RbTlCdSe2 (C2/m), (0 1 0)-oriented surface, 6.6 Å slab; HSE06 hybrid DFT; EA 2.1 eV
Rb2Mn3Se4 (Ibam); DFT-LDA (remark: not the ground state); theoretical largest eigenvalue gap in the neighborhood of the Fermi level 0.492 eV; theoretical occupied-unoccupied gap 0.492 eV
YScPd2Ga2 (P-3m1), (11-20) surface, 8.8 Å film; GGA-PBEsol; N(E) within ~0.2 eV of E_F 0.842 states/eV per atom
ScMn2Al5 (I4/mmm), (1 0 0)-oriented surface, 9.8 Å slab; r2SCAN meta-GGA; E_surf 1.6 J/m^2
CoNiZnGe (F-43m), neutral Zn vacancy, 32-atom cell, from the pure elements; PET-OMat-S (machine-learned potential); defect formation enthalpy ΔH_f 0.6 eV
CsKTl2Se4 (I422); HSE03; average volume per atom 33 Å³/atom
HfSTe (P-3m1), I substituting for Te, 1 in 8; DFT-LDA; N(E) within ~0.4 eV of E_F 0.340 states/eV per atom
Fe3Co5 (P3m1), (11-20)-oriented surface, 3.7 Å slab; PET-OMat-S (machine-learned potential); E_surf 2.5 J/m^2
TiMnFePt (F-43m); GGA-PBEsol; stiffness matrix element C12 179.4 GPa; stiffness matrix element C44 94.01 GPa; maximum site-projected spin moment 3.315 μ_B; Voigt-Reuss-Hill Poisson ratio ν_VRH 0.365; v_L (polycrystal) 5.034 km s⁻¹; aggregate shear-wave velocity V_S 2.319 km s⁻¹
LuMoO4Cl (P-1), (0 1 0)-oriented surface, 11.9 Å slab; r²SCAN+SOC; EA 5.2 eV
Cr12Ga2Sn (I4/m); r2SCAN meta-GGA; ρ_calc 8.007 g/cm^3; mean nearest-neighbor separation 2.457 Å; lattice constant a 6.467 Å; lattice constant c 8.748 Å; average nearest-neighbor distance around Sn (CN = 14) 2.733 Å; average nearest-neighbor distance around Ga (CN = 14) 2.687 Å
Cd5SSe4 (I-4m2), (1 0 0)-oriented surface, 8.5 Å slab; SCAN+rVV10; EA 4.3 eV
ZrSn2S2Se4 (C2/m), two-dimensional structure, 2 monolayers; HSE06+D3; mean nearest-neighbor separation 2.630 Å; vertical distance between the top and bottom atoms 9.552 Å; mean interlayer spacing ⟨d⟩ 6.336 Å
Sn2S2TeSe (Pmc2_1); r²SCAN+D3(BJ); average volume per atom 27 Å³/atom
VSnS4 (P2_1/c), (0 0 1)-oriented surface, 6.2 Å slab; r2SCAN meta-GGA; ionisation energy 5.5 eV
CrTi3TaC5 (R3m), substitutional Nb impurity at the Ti site (site 3 of 3), 1 out of 12; r²SCAN+rVV10 (remark: doubtful: it includes the strain energy of another functional's geometry); substitutional energy 0.4 eV
ScInAl2N4 (C2/m), (0 1 0)-oriented surface, 6.1 Å slab; HISS (remark: doubtful: it includes the strain energy of another functional's geometry); E_surf 2.3 J/m^2
Mg3CdZn2S6 (Cm); GGA-PBEsol; average volume per atom 22 Å³/atom
TaNbZn2 (P4mm); mBEEF; N(E) within ~0.4 eV of E_F 0.782 states/eV per atom; energy of mixing ΔE_mix (reference states: TaZn and NbZn, both in space group P4/nmm) 0.087 meV atom⁻¹
Ba8Sn3GeP8 (P1); GGA-PBEsol; average volume per atom 30 Å³/atom
Nb2WReSe8 (Pmm2), neutral missing Se atom (site 3 of 4), 24-atom simulation cell; PBEsol+DMFT; max. long-lived d moment (PM state) 0.243 μ_B; max. instantaneous d moment 1.714 μ_B
MgY2Ag (Fm-3m), neutral Mg antisite on the Ag site, pure-element reservoirs, 32-atom supercell; HSE06 hybrid DFT (remark: doubtful: it includes the strain energy of another functional's geometry); defect formation enthalpy ΔH_f 0.2 eV
Na2TcI6 (R-3), sheet, 1 layer; vdW-DF3-opt1; N(E) within ~0.2 eV of E_F 1.466 states/eV per atom
Fr2CdTe2 (Ibam), substitutional Se impurity at the Te site, 1 out of 12; HSE06 hybrid DFT; lattice constant a 8.117 Å; unit-cell edge length b 15.66 Å; lattice constant c 7.511 Å; mean dopant-site bond length (CN = 2) 2.703 Å; ΔV/V (per-atom volumes) -1.261 %
Ca3Pd2Ga3Ge (P-62m), (10-10)-oriented surface, 18.8 Å slab; r2SCAN meta-GGA; mean nearest-neighbor separation 2.772 Å; film thickness (nucleus to nucleus) 17.67 Å; minimum distance between any two atoms 2.568 Å
NdPt (Cmcm); GGA-PBEsol; lattice constant a 3.885 Å; unit-cell edge length b 10.85 Å; lattice constant c 4.341 Å; ρ_calc 12.31 g/cm^3; mean nearest-neighbor separation 2.931 Å; minimum distance between any two atoms 2.903 Å [experiment: a = 3.846 Å (polycrystal, on the paper's own axes)]
Ba2N (R-3m); GGA-PBEsol; ΔE_f -0.5 eV/atom
SrCa3Rh (P-1), (001) surface, 21.1 Å film; r²SCAN+SOC; N(E) within ~0.2 eV of E_F 0.642 states/eV per atom
PbSnS2 (Pmmn), (100) surface, 6.2 Å film; vdW-DF-cx (remark: doubtful: it includes the strain energy of another functional's geometry); E_surf 0.7 J/m^2
W4SnS10 (Cm), two-dimensional structure, 1-layer; rVV10; work function 5.6 eV
Zr5In3 (P6_3/mcm); HISS; N(E) within ~0.4 eV of E_F 0.706 states/eV per atom
Mn5Si (P-62m), (10-10)-oriented surface, 3.7 Å slab; r2SCAN meta-GGA (remark: doubtful: the cell isn't fully relaxed); N(E) within ~0.2 eV of E_F 0.981 states/eV per atom; spin polarisation near the Fermi level -61.02 %; maximum site-projected spin moment 4.092 μ_B